Ca2Mg2OF6 (#59) was studied in DFT (PBEsol), where its lattice parameter along the a axis equals 7.019 angstrom, its lattice parameter b equals 7.441 angstrom, its cell length c equals 5.197 angstrom, its density ρ equals 3.166 g/cc, its average nearest-neighbor distance equals 2.079 angstrom and its shortest center-to-vertex distance in the O coordination polyhedron equals 1.997 angstrom. BaPbTi2O6 (#6) (biaxially strained by -1% in the (001) plane) was studied in DFT (PBEsol), where its lattice parameter along the a axis equals 3.903 angstrom, its lattice parameter b equals 5.571 angstrom, its cell length c equals 5.710 angstrom, its density ρ equals 7.173 g/cc, its average nearest-neighbor distance equals 2.030 angstrom and its shortest center-to-vertex distance in the Pb coordination polyhedron equals 2.479 angstrom. chalcopyrite CuGaTe2 (uniaxial strain ε = +1.5% along [001]) was studied in DFT (PBE), where its lattice parameter along the a axis equals 6.062 angstrom, its cell length c equals 12.35 angstrom, its density ρ equals 5.688 g/cc, its average nearest-neighbor distance equals 2.619 angstrom, its shortest center-to-vertex distance in the Cu coordination polyhedron equals 2.595 angstrom and its d_max from Cu to its first coordination shell equals 2.595 angstrom. In experiments on unstrained CuGaTe2 (I-42d), a = 5.994, c = 11.91 Å. In experiments on unstrained CuGaTe2 (chalcopyrite, I-42d), the density is 5.99 g/cm³. NbWAl10 (R-3) (+1% uniaxial strain along [0001]) was studied in r2SCAN meta-GGA, where its lattice parameter along the a axis equals 4.935 angstrom, its cell length c equals 26.61 angstrom, its density ρ equals 4.851 g/cc, its average nearest-neighbor distance equals 2.724 angstrom, its shortest center-to-vertex distance in the Al coordination polyhedron equals 2.715 angstrom and its d_max from Al to its first coordination shell equals 2.904 angstrom. Within DFT (PBE), Ru5Rh (#25) is found to have a lattice parameter along the a axis of 2.722 angstrom, a lattice parameter b of 12.89 angstrom, a cell length c of 4.719 angstrom, a density ρ of 12.20 g/cc and an average nearest-neighbor distance of 2.651 angstrom. Sc2GeTe4 (R3m) was studied in rev-vdW-DF2, where its lattice parameter along the a axis equals 4.076 angstrom, its cell length c equals 42.16 angstrom, its density ρ equals 5.528 g/cc, its average nearest-neighbor distance equals 2.852 angstrom, its shortest center-to-vertex distance in the Ge coordination polyhedron equals 2.789 angstrom and its d_max from Ge to its first coordination shell equals 2.789 angstrom. TiVSi4 (#38) was studied in DFT-LDA, where its lattice parameter along the a axis equals 3.527 angstrom, its lattice parameter b equals 3.432 angstrom, its cell length c equals 12.97 angstrom, its density ρ equals 4.468 g/cc and its average nearest-neighbor distance equals 2.451 angstrom. Within DFT (PBEsol), InAlP2 (#8) is found to have a lattice parameter along the a axis of 13.29 angstrom, a lattice parameter b of 4.008 angstrom, a cell length c of 11.34 angstrom, a density ρ of 3.718 g/cc, an average nearest-neighbor distance of 2.406 angstrom and an interaxial angle β in the conventional cell of 115.2 °. Nb2C (Pnma) was studied in DFT (PBEsol), where its lattice parameter along the a axis equals 10.85 angstrom, its lattice parameter b equals 3.068 angstrom, its cell length c equals 4.942 angstrom, its density ρ equals 7.986 g/cc, its average nearest-neighbor distance equals 2.163 angstrom and its shortest center-to-vertex distance in the C coordination polyhedron equals 2.163 angstrom. Measurements on Nb2C (hexagonal) find a density of 7.8 g/cm³ (298 K). Within DFT-LDA, CaNi2Si2 (I4/mmm) (at 6 GPa) is found to have a lattice parameter along the a axis of 3.841 angstrom, a cell length c of 9.376 angstrom, a density ρ of 5.130 g/cc, an average nearest-neighbor distance of 2.381 angstrom and a Ni-site bond length averaged over the 8 nearest neighbours of 2.475 angstrom. When CaNi2Si2 (I4/mmm) at ambient pressure is measured, a = 3.987, c = 9.672 Å (diffraction). Mg4SnSiO8 (#156) was studied in DFT (PBEsol), where its lattice parameter along the a axis equals 6.024 angstrom, its cell length c equals 5.025 angstrom, its density ρ equals 3.912 g/cc, its average nearest-neighbor distance equals 1.863 angstrom, its shortest center-to-vertex distance in the Si coordination polyhedron equals 1.653 angstrom and its d_max from Si to its first coordination shell equals 1.665 angstrom. Fe3Co2Mn (P4/mmm) was studied in DFT (PBE), where its lattice parameter along the a axis equals 2.831 angstrom, its cell length c equals 8.535 angstrom, its density ρ equals 8.261 g/cc, its average nearest-neighbor distance equals 2.452 angstrom, its shortest center-to-vertex distance in the Mn coordination polyhedron equals 2.449 angstrom and its d_max from Mn to its first coordination shell equals 2.449 angstrom.